Compound  Symmetry  Case  Functional  Incompressibility [GPa]  experiment
trigonal Al1 Ga3 In2 Sb6  P3m1, No. 156  -  PBEsol  47  -
trigonal C1 N1 Ta1 W1  P31m, No. 157  -  PET-OMAD-S (machine-learned potential)  343  -
tetragonal Co2 Ge1 Lu1 Sn1  I4mm, No. 107  -  PET-OMat-S (machine-learned potential)  107  -
bct Sn  I4/mmm  started as I4/mmm  LDA  57  bulk modulus = 56.65 GPa (body-centered tetragonal, high-pressure phase, extrapolated to zero pressure, diamond anvil XRD)
tetragonal Br1 Hg1 I1  P-4m2, No. 115  -  PET-OMAD-S+D3(BJ) (machine-learned potential)  21  -
W  -  -  revPBE  298  bulk modulus = 308 GPa (bcc, earlier compression experiment)
La2Hf2O7  Cmc21  -  SevenNet-l3i5 (machine-learned potential)  113  -
Nb  -  -  GFN1-xTB (tight binding)  101  bulk modulus = 171 GPa (bcc)
monoclinic Cd5 S4 Se1  Cm, No. 8  -  Stillinger-Weber (force field)  59  -
LiAgCu  Imma  -  PBEsol  79  -
mackinawite (FeS)  -  -  rVV10  53  FeS (troilite, P-62c): bulk modulus = 82 GPa (single crystal, diamond-anvil XRD)
rhombohedral Li2 Nb1 O6 V1  R-3, No. 148  in the Li2TaNbO6 lattice  r2SCAN  109  -
WO3  Pm-3m  -  TPSS  243  WO3 (P21/c): bulk modulus = 27 GPa
tetragonal Al1 Co1 Ir1 Ta1  P4mm, No. 99  -  PBEsol  243  -
orthorhombic C4 Li3 Ni1  Immm, No. 71  -  PET-OMat-S (machine-learned potential)  69  -
tetragonal Au1 Mn6 N2 Zn1  P4/mmm, No. 123  -  SevenNet-0 (machine-learned potential)  57  -
trigonal Co2 Cu1 W1  P3m1, No. 156  -  MACE-MPA-0 (machine-learned potential)  183  -
cubic O4 Si1 Sn1  F-43m, No. 216  -  PBE  104  -
trigonal Ca1 Cd1 O3 Zn1  P3m1, No. 156  -  SevenNet-l3i5 (machine-learned potential)  93  -
rhombohedral Ag1 As2 Cu1 Li4  R3m, No. 160  -  PET-OMat-S (machine-learned potential)  59  -
hexagonal N3 Ta1 W2  P-6m2, No. 187  -  PET-OMat-S (machine-learned potential)  342  -
triclinic Ge1 Hf2 Mg4 N8 Si1  P1, No. 1  -  SevenNet-l3i5 (machine-learned potential)  141  -
tetragonal Ba1 Fe2 Hf1 Si2  P4mm, No. 99  -  SevenNet-0 (machine-learned potential)  58  -
trigonal Cd1 Hg1 Mg1 Te3  P3m1, No. 156  -  PBEsol  40  -